First-principles data

WC predicts that In substituting for Si in Ta5B2Si (Fmmm) (1 in 4) has a DOS near E_F (about ±0.4 eV) of 0.381 states/eV per atom.

vdW-DF2 predicts that the Cr-Pd compound CrPd4 (No. 87) (remark: not the ground state) has a DOS near E_F (about ±0.4 eV) of 1.178 states/eV per atom, a spin polarisation near the Fermi level of 51.70 % and a largest local magnetic moment (spin contribution) of 3.163 μ_B.

HSE06 gives iron-site cobalt in a sheet of iron nickel telluride (FeNiTe) (1 in 8) (remark: doubtful: the cell isn't fully relaxed) a DOS near E_F (about ±0.4 eV) of 0.109 states/eV per atom, a spin polarisation near the Fermi level of -18.03 %, a total spin magnetic moment of the cell of 31 μ_B and a largest local magnetic moment (spin contribution) of 3.311 μ_B.

HSE06 predicts that a neutral gold vacancy in gold indium antimonide (AuInSb) (No. 156) (27-atom cell) has a DOS near E_F (about ±0.4 eV) of 0.436 states/eV per atom.

HISS gives neutral interstitial carbon in titanium niobium aluminum carbide (Ti3Nb2Al2C3) (No. 166) (40-atom cell) a DOS near E_F (about ±0.4 eV) of 0.289 states/eV per atom.

r2SCAN+rVV10 predicts that a neutral Pd vacancy (site 1 of 4) in Ti2VPd9 (P4/mmm) (48-atom cell) has a DOS near E_F (about ±0.4 eV) of 0.438 states/eV per atom, a spin polarisation near the Fermi level of 44.12 %, a total spin magnetic moment of the cell of 7.05 μ_B and a largest local magnetic moment (spin contribution) of 1.962 μ_B.

HSE06 predicts that the Sc-Ag-Ga compound Sc2AgGa (No. 123) has a DOS near E_F (about ±0.4 eV) of 0.484 states/eV per atom.

HSE06 predicts that a neutral aluminum-on-gallium antisite defect in Sr-Ga-Al compound SrGa2Al6 (No. 123) (36-atom cell) has a DOS near E_F (about ±0.4 eV) of 0.354 states/eV per atom.

HSE06 gives silicon-site gold (next to 6 Co and 3 Ti) in titanium cobalt silicide (TiCoSi) (No. 189) (16.7% Au) (remark: doubtful: the average over energy may be far from the value at the Fermi level itself, and can even change the other way) a DOS near E_F (about ±0.4 eV) of 0.387 states/eV per atom.

BEEF-vdW gives tungsten-site tantalum (next to 6 S) in W3VS7Te (No. 1) (1 in 6) a DOS near E_F (about ±0.4 eV) of 0.472 states/eV per atom.

r2SCAN predicts that TaNbP2 (Pm) has a DOS near E_F (about ±0.4 eV) of 0.463 states/eV per atom and an energy of mixing ΔE_mix (reference states: TaP and NbP, both in space group Cmcm) of 0.094 meV atom⁻¹.

HSEsol gives oxygen-site nitrogen (site 2 of 5) in yttrium tungsten oxide (Y3WO7) (No. 20) (1 in 28) a DOS near E_F (about ±0.4 eV) of 0.169 states/eV per atom.

r2SCAN+D3(BJ)+SOC predicts that platinum sulfide (Pt2S3) (No. 166) has a DOS near E_F (about ±0.4 eV) of 0.222 states/eV per atom.

PBEsol gives calcium copper oxide (CaCu7O12) (No. 204) a DOS near E_F (about ±0.4 eV) of 0.567 states/eV per atom.

PBEsol predicts that the Ta-Pd-In-Ga compound Ta2Pd18InGa3 (No. 139) has a DOS near E_F (about ±0.4 eV) of 0.457 states/eV per atom and an energy of mixing ΔE_mix (reference states: TaPd9Ga2 and TaPd9In2, both in space group I4/mmm) of 3.906 meV atom⁻¹.

HSE06 gives a neutral gold vacancy (site 3 of 5) in Ta-Au compound TaAu5 (No. 38) (36-atom cell) a DOS near E_F (about ±0.4 eV) of 0.406 states/eV per atom.

PBEsol predicts that Au3InBiSb (Amm2) has a DOS near E_F (about ±0.4 eV) of 0.360 states/eV per atom and an energy of mixing ΔE_mix (reference states: Au3InBi2 and Au3InSb2, both in space group Cmcm) of 1.762 meV atom⁻¹.

HSE06 gives yttrium-site bismuth in yttrium hafnium nitride (Y2HfN3) (No. 139) (1 in 10) a DOS near E_F (about ±0.4 eV) of 0.153 states/eV per atom.

PBEsol gives Ge substituting for Si (site 2 of 3) in Y2Ir3AuSi4 (C222) (1 in 12) a DOS near E_F (about ±0.4 eV) of 0.524 states/eV per atom.

PBEsol predicts that a neutral palladium vacancy (4-fold site) in Ca-Pd-Au-Ga compound Ca2Pd3AuGa4 (No. 115) (30-atom cell) has a DOS near E_F (about ±0.4 eV) of 0.488 states/eV per atom.

r2SCAN+SOC gives a neutral zirconium vacancy (site 3 of 3) in zirconium tantalum carbide (ZrTaC2) (No. 156) (36-atom cell) a DOS near E_F (about ±0.4 eV) of 0.242 states/eV per atom.

HSE06 predicts that a neutral scandium vacancy in Mg-Sc-Au-Al compound MgSc2Au4Al (No. 166) (32-atom cell) has a DOS near E_F (about ±0.4 eV) of 0.372 states/eV per atom.

LDA gives MnCuGa (P63/mmc) a DOS near E_F (about ±0.4 eV) of 0.663 states/eV per atom, a spin polarisation near the Fermi level of -32.06 % and a largest local magnetic moment (spin contribution) of 2.590 μ_B.

PBEsol predicts that D019 Fe3Ge (P63/mmc) has a DOS near E_F (about ±0.4 eV) of 0.858 states/eV per atom, a spin polarisation near the Fermi level of -22.47 % and a largest local magnetic moment (spin contribution) of 2.079 μ_B. Measurements on it find an ordered moment of 2 μB (hexagonal kagome, Mn3Sn type, for Fe).